Computed values

orthorhombic PrRe₄Si₂ (#65) | GGA-PBE | atomic volume: 17.3 Å³ per atom
cubic AgCrF₆Rb (#216) | r2SCAN+U | atomic volume: 16.8 Å³ per atom
EuTaO2N (Pmma) | r2SCAN meta-GGA | atomic volume: 13.1 Å³ per atom
orthorhombic CaN₆ (#70) | r2SCAN meta-GGA | atomic volume: 13.2 Å³ per atom
rhombohedral S₄Sb₂Sr₃Te₂ (#166) | r2SCAN+rVV10 | atomic volume: 28.6 Å³ per atom
hexagonal Cl₃CoTl (#194) | r2SCAN+U | atomic volume: 24.8 Å³ per atom
rhombohedral BiCd₂O₆Tl (#146) | r2SCAN meta-GGA | atomic volume: 13.9 Å³ per atom
monoclinic AsFe₂O₈P (#5) | r2SCAN+U | atomic volume: 17.2 Å³ per atom
monoclinic Pt₂SnTe₂ (#12) | r2SCAN+rVV10 | atomic volume: 23.1 Å³ per atom
triclinic Ag₂MnO₈V₂ (#1) | r2SCAN+U | atomic volume: 13.2 Å³ per atom
orthorhombic Bi₂Cs₂Pt (#65) | GGA-PBE | atomic volume: 42.4 Å³ per atom
orthorhombic CuNi₃Ti₄ (#25) | r2SCAN meta-GGA | atomic volume: 13.5 Å³ per atom
Ca2BN2F (P4/nmm) | r2SCAN meta-GGA | atomic volume: 13.6 Å³ per atom; vs measured: Ca2BN2F (Pnma): volume = 13.91 Å³/atom (diffraction)
hexagonal Ir₂Lu (#194) | GGA-PBE | atomic volume: 17.6 Å³ per atom; vs measured: Ir2Lu (Fd-3m): volume = 17.18 Å³/atom (diffraction)
tetragonal Be₂MnTc (#129) | GGA-PBE | atomic volume: 10.7 Å³ per atom
tetragonal Ga₂Ge₄MoTc₂ (#107) | GGA-PBEsol | atomic volume: 14.4 Å³ per atom
tetragonal B₂HMo₂Ni (#127) | r2SCAN meta-GGA | atomic volume: 8.9 Å³ per atom
rhombohedral Hf₂LuN₂ (#166) | r2SCAN meta-GGA | atomic volume: 14.6 Å³ per atom
orthorhombic AgNaTe (#62) | HSEsol | atomic volume: 24.5 Å³ per atom
GdP (Fm-3m) | GGA-PBE | atomic volume: 23.6 Å³ per atom
ErAl3(BO3)4 (R32) | r2SCAN0 | atomic volume: 8.8 Å³ per atom; vs measured: volume = 8.99 Å³/atom (296 K, diffraction)
orthorhombic ordered K₀.₅Li₀.₅CdBi (#38) | r2SCAN meta-GGA | atomic volume: 31.0 Å³ per atom
infinite-layer LaNiO₂ | r2SCAN meta-GGA | atomic volume: 13.1 Å³ per atom
monoclinic As₂O₃ (#7) | r2SCAN+D4 | atomic volume: 14.4 Å³ per atom; vs measured: As2O3 (P21/c): volume = 16.34 Å³/atom (298 K, diffraction)